{"formula": "Ti3Se4", "sg": "#176", "case": "Te at the Se position (Te_Se) (4-fold site), 1 in 16", "xc": "GGA-PBEsol", "density of states within about 0.4 eV of the Fermi level [states/eV per atom]": 0.564}
{"formula": "rhombohedral graphite (C)", "case": "free-standing 2D crystal, 3 layers", "xc": "rev-vdW-DF2", "work function [eV]": 4.45, "expt.": "C (graphene, P63/mmc): work function 4.6 eV (monolayer)"}
{"formula": "AlInGa2S6", "sg": "#146", "xc": "DFT-LDA", "formation energy [eV/atom]": -0.81}
{"formula": "Li", "sg": "Fm-3m", "xc": "r2SCAN+rVV10", "calculated band gap [eV]": 0.00, "expt.": "Li (phase not stated): band gap 0 eV (a metal, no gap)"}
{"formula": "Na2CuInP2", "sg": "P-4m2", "case": "(001) surface, 7.1 Å film", "xc": "GGA-PBE", "surface energy [J/m2]": 0.24}
{"formula": "Hf3Zr3N4O6", "sg": "#8", "case": "Si at the N position (Si_N) (site 4 of 4), 1 in 8", "xc": "GGA-PBE", "substitution energy [eV]": 6.02}
{"formula": "ordered Sn0.5Si0.5Pb", "sg": "#156", "xc": "WC", "density of states within about 0.4 eV of the Fermi level [states/eV per atom]": 0.249, "energy of mixing from SnSi3 and SnPb3 in the P3m1 structure [meV/atom]": 138.2}
{"formula": "InTe", "sg": "I4/mcm", "case": "(101) surface, 10.7 Å film", "xc": "GGA-PBEsol", "surface energy [J/m2]": 0.42}
{"formula": "Hg2ZnS2Se", "sg": "P3m1", "case": "neutral Se vacancy, 24-atom cell", "xc": "PBE0", "calculated widest gap near the Fermi level [eV]": 1.867, "calculated gap between filled and empty levels [eV]": 1.867}
{"formula": "ZnTe", "sg": "F-43m", "xc": "GGA-PBEsol", "birefringence (extraordinary less ordinary index)": 0.000}
{"formula": "Nb2CS2", "sg": "#166", "xc": "DFT-LDA", "density of states within about 0.4 eV of the Fermi level [states/eV per atom]": 0.303}
{"formula": "Janus PtSSe", "sg": "P3m1", "xc": "LDA (VWN)", "mean Fermi velocity [10⁵ m/s]": 4.128}
{"formula": "beta-Si3N4", "sg": "P63/m", "case": "(0001) surface, 4.4 Å film", "xc": "HSE06@PBE", "calculated band gap [eV]": 2.61, "expt.": "bulk Si3N4 (amorphous): band gap 5.0 eV (approximate value)"}
{"formula": "rhombohedral CrBr3", "case": "free-standing 2D crystal, 1 layer", "xc": "r2SCAN+rVV10", "mean distance to the nearest neighbour [Å]": 2.504, "height between the outermost atoms [Å]": 2.873, "lattice constant a [Å]": 6.333}
{"formula": "TiPtSe3Te", "sg": "#6", "case": "free-standing 2D crystal, 2 layers", "xc": "r2SCAN+D3(BJ)", "remark": "doubtful", "electron affinity [eV]": 4.99}
{"formula": "W2MoS3Se3", "case": "sheet", "xc": "GGA-PBEsol", "remark": "doubtful", "ionization energy [eV]": 5.34}
{"formula": "alpha-Ti2O3 (0001) surface", "case": "4.6 Å film", "xc": "GGA-PBEsol", "mean distance to the nearest neighbour [Å]": 1.870, "distance between the film's outermost nuclei [Å]": 2.743, "shortest distance between two atoms [Å]": 1.834}
{"formula": "rock-salt SnSe", "sg": "Fm-3m", "case": "(110) surface, 10.5 Å film", "xc": "GGA-PBEsol", "work function [eV]": 4.08, "expt.": "SnSe (Pnma): work function 3.9 eV"}
{"formula": "BaAlGe", "sg": "#187", "case": "neutral vacant Al site (Va_Al), 24-atom cell", "xc": "GGA-PBE", "density of states within about 0.4 eV of the Fermi level [states/eV per atom]": 0.552}
{"formula": "Al2AsSb", "sg": "R3m", "case": "neutral Li interstitial, 28-atom cell, from the pure elements", "xc": "GGA-PBEsol", "formation energy [eV]": 0.06}
{"formula": "ZrTa2C3", "sg": "P21/m", "case": "(100) surface, 11.1 Å film", "xc": "GGA-PBEsol", "density of states within about 0.2 eV of the Fermi level [states/eV per atom]": 0.325}
{"formula": "Na3PSe4 (100) surface", "sg": "#114", "case": "11.0 Å film", "xc": "GGA-PBE", "surface energy [J/m2]": 0.21}
{"formula": "NbZrO4", "sg": "#115", "case": "under -2.4% of biaxial strain in the (001) plane", "xc": "GGA-PBEsol", "lattice constant a [Å]": 3.473, "lattice constant c [Å]": 5.132}
{"formula": "Ba3Au2", "sg": "#148", "case": "neutral C interstitial defect (C_i), 30-atom cell", "xc": "GGA-PBE", "density of states within about 0.4 eV of the Fermi level [states/eV per atom]": 0.738}